Calculated properties

Calculations on MgO2 (Pa-3) with vdW-DF-C09 yield a volume of 9.6 Å³ per atom.

Calculations on YN2 (Fm-3m) with rMS-RPBEl yield a volume of 14.1 Å³ per atom.

Calculations on TlPrCdSe3 (Cmcm) with MACE-MPA-0 (machine-learned potential) yield a volume of 31.2 Å³ per atom.

Calculations on NbRuCoPt (Pmmm) (-1.5% biaxial strain in the (001) plane) with PBEsol yield a volume of 13.5 Å³ per atom.

With optPBE-vdW, we obtain for TaNO2F6 (C2/m) (at 1 GPa) a volume of 13.4 Å³ per atom.

With PET-OMat-S (machine-learned potential), we obtain for HfTa3Nb4 (P4/mmm) a volume of 18.7 Å³ per atom.

With r2SCAN, we obtain for IrCo2CuGa4 (R-3m) a volume of 12.5 Å³ per atom.

Calculations on BaAl2ZrO6 (P4/mmm) with rigid-ion Morse (force field) yield a volume of 10.6 Å³ per atom.

With PET-OMAD-S (machine-learned potential), we obtain for Ba4Zr3TiO12 (P4/mmm) (at 2 GPa) a volume of 14.0 Å³ per atom.

Calculations on ZrS (P4/nmm) (-1.5% biaxial strain in the (110) plane) with PET-MAD-S 1.6 (machine-learned potential) (remark: doubtful: it relaxed to a cell whose proportions differ from the given one's by over 8%) yield a volume of 18.2 Å³ per atom. As measured, unstrained ZrS (P4/nmm) has a volume of 19.88 Å³/atom (diffraction).

Calculations on Al4NP2As (P3m1) with PBEsol yield a volume of 18.3 Å³ per atom.

With SCAN, we obtain for GaInO3 (R3m) a volume of 12.1 Å³ per atom. Experimentally, GaInO3 (P63/mmc) has a volume of 11.42 Å³/atom (diffraction).

Calculations on SrAg2SiTe3Se (P1) with r2SCAN yield a volume of 29.6 Å³ per atom.

With r2SCAN, we obtain for Y2Cu2Ga (Cmmm) a volume of 19.9 Å³ per atom.

Calculations on Zn4Cu3 (I4/mmm) with PBEsol yield a volume of 12.6 Å³ per atom.

Calculations on CaRh2 (Fd-3m) with BLYP yield a volume of 18.9 Å³ per atom.

Calculations on PbTe (P63/mmc) (+2% uniaxial strain along [0001]) with HSE06 yield a volume of 35.3 Å³ per atom. In experiments on unstrained PbTe (Fm-3m), the volume is 33.60 Å³/atom (diffraction).

Calculations on α-KrF2 with r2SCAN+D3(BJ) (remark: doubtful) yield a volume of 18.3 Å³ per atom.

With HSE06, we obtain for Cu6SnGe (P4/mmm) a volume of 13.6 Å³ per atom.

With r2SCAN+rVV10, we obtain for RuCrCoGa (F-43m) a volume of 12.3 Å³ per atom.

Calculations on BaYb2NiO5 (Immm) (+0.75% uniaxial strain along [001]) with PBEsol (remark: doubtful) yield a volume of 12.8 Å³ per atom. In the lab, unstrained BaYb2NiO5 (Immm) shows a volume of 13.11 Å³/atom (diffraction).

With PET-MAD-S 1.6 (machine-learned potential), we obtain for RbNa2Bi (Pmmn) (remark: doubtful: it relaxed to a cell whose proportions differ from the given one's by over 8%) a volume of 37.6 Å³ per atom.

With HSE06, we obtain for V4CoNi3Si4 (Pmm2) (at 8 GPa) a volume of 12.7 Å³ per atom.

With PET-OMat-S (machine-learned potential), we obtain for LaSb (P4/mmm) a volume of 30.5 Å³ per atom. Experimentally, LaSb (Fm-3m) has a volume of 33.93 Å³/atom (diffraction).

Calculations on Cs2AgBiCl6 double perovskite (Fm-3m) (-1.5% biaxial strain in the (001) plane) with r2SCAN yield a volume of 31.0 Å³ per atom. Experimentally, unstrained Cs2AgBiCl6 (Fm-3m) has a volume of 31.43 Å³/atom (293 K, diffraction).

With r2SCAN, we obtain for famatinite Cu3SbS4 (I-42m) a volume of 19.4 Å³ per atom. In experiments on Cu3SbS4 (I-42m), the volume is 19.55 Å³/atom (diffraction).

With PBEsol, we obtain for BaIrRhO6 (P-31m) a volume of 14.7 Å³ per atom.

Calculations on LaY3Ag2 (P4/mmm) with PBEsol yield a volume of 26.3 Å³ per atom.

Calculations on Sr2CdPd4Sb3 (P-4m2) with PET-OMat-S (machine-learned potential) yield a volume of 23.6 Å³ per atom.

With MACE-MPA-0 (machine-learned potential), we obtain for ZrWCoSi2 (I-4m2) a volume of 15.4 Å³ per atom.

Calculations on C2I4O2Pt2 (C2/c) with r2SCAN+D3(BJ) yield a volume of 28.9 Å³ per atom.

With r2SCAN, we obtain for Li5MnPt6 (Immm) (remark: not the ground state) a volume of 13.8 Å³ per atom.